Computed values

PBE+D3(BJ) run on CdHgS2 (P3m1) finished: calculated band gap = 0.1 eV
HSE06@PBE run on HfGeSi2O8 (C2) finished: calculated smallest direct gap = 6.257 eV
GGA-PBE run on SnSi3C2Ge2 (P3m1, No. 156) finished: density of states within about 0.2 eV of the Fermi level = 0.200 states/eV per atom
GGA-PBEsol run on NaLi2Sc3N3Cl3 (Cm, No. 8), +2.4% biaxial strain in the (010) plane finished: energy relative to the unstrained cell = 6.638 meV/atom, mean in-plane stress, positive in tension = 2.874 GPa
MACE-MPA-0 (machine-learned potential) run on Pt2Ni2SiGe3 (Pm, No. 6), +2% biaxial strain in the (001) plane, other dimensions held finished: energy relative to the unstrained cell = 11.43 meV/atom, mean in-plane stress, positive in tension = 5.812 GPa
PBE+D3(BJ) run on Sn2GeSiSe8 (Pmmm, No. 47) (remark: doubtful: it includes the strain energy of another functional's geometry) finished: energy of formation = 0.0 eV/atom
PBE+D4 run on ZnSiN2 (zinc silicon nitride) (R3m, No. 160) finished: lowest optical phonon at the zone centre (negative if imaginary) = 164.1 cm⁻¹
SevenNet-0 (machine-learned potential) run on HfZrTi2O8 (Imm2) finished: volume = 12 Å³/atom
MACE-MPA-0+D3(BJ) (machine-learned potential) run on AlScO3 (P3m1, No. 156) finished: volume = 11 Å³/atom; vs experimental value: AlScO3 (Pnma): volume = 9.30 Å³/atom (diffraction)
PBE+D3(BJ) run on MoVSSe3 (P3m1, No. 156), -1% biaxial strain in the (0001) plane finished: volume = 18 Å³/atom
PBE+U run on KMnSO4 (Pnma, No. 62) finished: energy of formation = -1.8 eV/atom
PBE+D3(BJ) run on SnGeSe4 (Cmmm) (remark: doubtful: it includes the strain energy of another functional's geometry) finished: energy of formation = 0.0 eV/atom
HSE06@PBE run on SnGe3Si2N8 (Pm, No. 6), +1.6% uniaxial strain along [100] finished: calculated smallest direct gap = 3.566 eV
PBE+D3(BJ) run on Zn2SSe (R-3m, No. 166) finished: volume = 17 Å³/atom
GGA-PBE run on cubic lanthanum aluminium oxide (Pm-3m, No. 221), +2% biaxial strain in the (111) plane finished: volume = 11 Å³/atom; vs experimental value: unstrained LaAlO3 (Pm-3m): volume = 11.11 Å³/atom (diffraction)
GGA-PBEsol run on D022 VNi3, at 6 GPa finished: density of states within about 0.2 eV of the Fermi level = 0.648 states/eV per atom, mean Fermi velocity = 2.775 10⁵ m/s
PET-OMat-S (machine-learned potential) run on NaRu3Si2 (P6/mmm, No. 191) (remark: without LO-TO splitting) finished: top optical phonon = 425 cm-1
r2SCAN+rVV10 run on Hg2Sn (Fm-3m, No. 225) finished: lowest optical phonon at the zone centre (negative if imaginary) = 61.85 cm⁻¹
rev-vdW-DF2 run on Sn2S3Se (P3m1, No. 156), -0.75% biaxial strain in the (0001) plane finished: calculated smallest direct gap = 0.878 eV
SevenNet-0 (machine-learned potential) run on CsTiOSe (Pmm2, No. 25) finished: bulk modulus = 36 GPa
GGA-PBE run on HgTi3 (Pm-3m) (remark: doubtful) finished: mean Fermi velocity = 2.389 10⁵ m/s
SevenNet-l3i5 (machine-learned potential) run on Hg2SeTe (P3m1, No. 156) finished: shear modulus (Hill average) = 10.20 GPa, Young's modulus (Hill average) = 28.02 GPa, elastic constant C11 = 51.48 GPa, elastic constant C12 = 33.50 GPa, elastic constant C13 = 25.37 GPa, elastic constant C33 = 59.43 GPa
RPBE run on Cs2FBr (Fm-3m, No. 225) finished: calculated smallest direct gap = 5.221 eV
PET-OMat-S (machine-learned potential) run on ThRu3Si2 (P6/mmm) finished: bulk modulus = 194 GPa
rev-vdW-DF2 run on Zr3Se4Te2, sheet finished: density of states within about 0.2 eV of the Fermi level = 0.198 states/eV per atom
GGA-PBE run on WTeCrO9 (P3m1, No. 156) finished: density = 5.281 g/cm³, lattice constant a = 5.320 Å, lattice constant c = 6.511 Å, mean distance from the Cr site to its 6 nearest neighbours = 1.825 Å
r2SCAN+rVV10 run on zinc-blende ZnS (F-43m) finished: energy of formation = -1.0 eV/atom; vs experimental value: formation enthalpy = -49.2 kcal/mol, or -1.07 eV/atom (zinc blende, 298 K)
GFN1-xTB (tight binding) run on GeSi3 (P3m1, No. 156) finished: hole mass (harmonic mean over directions) = 0.317 m_e
PBE0@PBE run on LiTl2InF6 (Fm-3m, No. 225), +2% uniaxial strain along [001], other dimensions held finished: calculated band gap = 6.0 eV
GGA-PBE run on CuO (copper monoxide) (P4_2/mmc, No. 131), +2% uniaxial strain along [110] (remark: without LO-TO splitting) finished: top optical phonon = 517 cm-1; vs experimental value: unstrained CuO (monoclinic tenorite, C2/c): highest zone-centre phonon = 633.5 cm⁻¹ (powder, in situ Raman)
GGA-PBEsol run on HfZrO4 (hafnium zirconate) (Pmmn, No. 59), +1% biaxial strain in the (001) plane finished: energy relative to the unstrained cell = 3.691 meV/atom, mean in-plane stress, positive in tension = 5.735 GPa
GGA-PBEsol run on TaNbO5 (Pmn2_1, No. 31), +1.5% biaxial strain in the (010) plane finished: lattice constant a = 3.891 Å, lattice constant b = 3.872 Å, lattice constant c = 13.15 Å, density = 5.931 g/cm³, mean distance to the nearest neighbour = 1.908 Å, shortest distance from Nb to its first shell of neighbours = 1.821 Å